Computed values

ZrPbO3 [P4mm, no. 99] / SevenNet-l3i5+D3(BJ) (machine-learned potential) / formation enthalpy: -2.47 eV per atom
zincblende GaSb [F-43m, no. 216] / PET-OMat-S (machine-learned potential) / empirical Vickers hardness estimate: 4.578 GPa / speed of sound (longitudinal, polycrystalline): 4.032 km s⁻¹ / polycrystalline transverse sound velocity: 2.393 km s⁻¹ / θD^el: 253.8 K [lab value: Knoop hardness 448 kgf/mm² (zincblende, 300 K), longitudinal speed of sound 4.3 km/s, transverse speed of sound 2.52 km/s, Debye temperature 265 K]
GeBiSbS4, sheet, bilayer, 0° twist, S atop Ge / HSE03 (remark: doubtful: the step to a band edge, which was taken from another method's bands, may not hold here) / computed band-gap energy: 0.00 eV
Fe2Ru2NbTaSc2 [P4mm, no. 99], (1,1) superlattice / DFT (LDA) / DOS within ~0.4 eV of EF: 0.497 states/eV per atom / largest local spin magnetic moment μ_spin: 0.000 μB
Ge4S2TeSe [Pm, no. 6], (1,1) superlattice / LDA (VWN) / computed band-gap energy: 0.77 eV
HfSeTe, sheet, bilayer, one layer rotated by 180°, Te directly above Se / DFT-PBE / DOS within ~0.2 eV of EF: 0.197 states/eV per atom
ordered In0.5Ga0.5S, sheet / DFT (LDA) (remark: doubtful) / ionization potential (IP): 6.28 eV
MoTeSe [P63mc] / DFT (LDA) / hole effective mass (harmonic mean over directions): 1.141 m_0
Zn2La [P6/mmm, no. 191] / DFT (r2SCAN) / DOS within ~0.4 eV of EF: 0.916 states/eV per atom
ZnCd3S2TeSe [Pm, no. 6], (1,1) superlattice / WC / hole effective mass (harmonic mean over directions): 0.199 m_0
Pb2CSn [P-4m2] / DFT (LDA) / average volume per atom: 24.9 Å³ per atom
C15 Fe2Zr / MACE-MPA-0 (machine-learned potential) / average volume per atom: 14.7 Å³ per atom [lab value: volume 14.83 Å³/atom (diffraction)]